formula  symmetry  system  functional  remark  result  expt.
trigonal WMoS3Te  P3m1  V_S⁰ defect (site 5 of 6), 36-atom simulation cell  PBE+D3(BJ)  -  net spin moment of the cell 0.070 μB; largest spin moment on one atom 0.018 μB  -
NbC  -  slab model of the (001) surface, ca. 9 Å thick, outermost niobium exchanged for chromium  DFT-PBEsol  -  mean distance to the nearest neighbour 2.041 Å; height between the outermost atoms 6.492 Å; distance from a replaced site to the nearest atom of the rest of the film 1.923 Å  -
cubic Sc3AlN4  Pm-3m  -  DFT (r2SCAN)  -  energy of mixing from ScN and AlN in the Fm-3m structure 145.9 meV/atom  -
Zn2PI  -  V_I⁰ defect in a sheet, supercell size: 36 atoms, reference: pure elements  DFT-PBE  doubtful  formation energy 2.21 eV  -
orthorhombic Hf2TiN3(001) surface  Immm  14.0 Å slab  DFT-PBEsol  -  work function 3.58 eV  -
triclinic Zr2Sn2S3Se5  P1  S_Se⁰ defect (site 1 of 5), 24-atom simulation cell  PBE+D3(BJ)  -  mean outward shift of the defect site's first shell of neighbours -0.019 Å; largest shift of a host atom 0.031 Å  -
Li2NbBiO6  R-3  P substituting for O, 16.7% P  DFT-PBE  -  theoretical widest gap near the Fermi level 0.545 eV; theoretical gap between filled and empty levels 0.545 eV  -
orthorhombic Ta2NbSi6(001) surface  C222  6.6 Å slab  DFT-PBEsol  -  mean distance to the nearest neighbour 2.592 Å; distance between the film's outermost nuclei 4.511 Å; shortest distance between two atoms 2.544 Å  -
monoclinic NbMoS4  C2/m  -  r2SCAN+rVV10  -  volume 18.8 Å³/atom  -
moganite (SiO2)  C2/c  -  non-SCC DFTB (tight binding)  -  volume 12.5 Å³/atom  volume = 12.67 Å³/atom (298 K, diffraction)
rhombohedral CoCu(11-20) surface  R-3m  7.4 Å slab  DFT-PBEsol  -  work function 4.49 eV  -
CuPt-type Ga2AsSb(11-20) surface  -  10.4 Å slab  DFT (r2SCAN)  -  theoretical smallest direct gap 0.779 eV  bulk GaAs0.5Sb0.5 (alloy, F-43m): band gap = 0.81 eV
orthorhombic ZrRuP(001) surface  -  7.3 Å slab  DFT-PBE  doubtful: it includes the strain energy of another functional's geometry  surface energy 2.43 J/m2  -
CrB-type ScSi(001) surface  -  5.5 Å slab  DFT-PBEsol  -  density of states within about 0.2 eV of the Fermi level 1.056 states/eV per atom  -
monoclinic NaLaZnCd3P4  Pm  -  DFT-PBEsol  -  formation energy -0.50 eV/atom  -
PtNi3  C2/m  (100) surface, 8.5 Å film  DFT (LDA)  -  work function 5.37 eV  -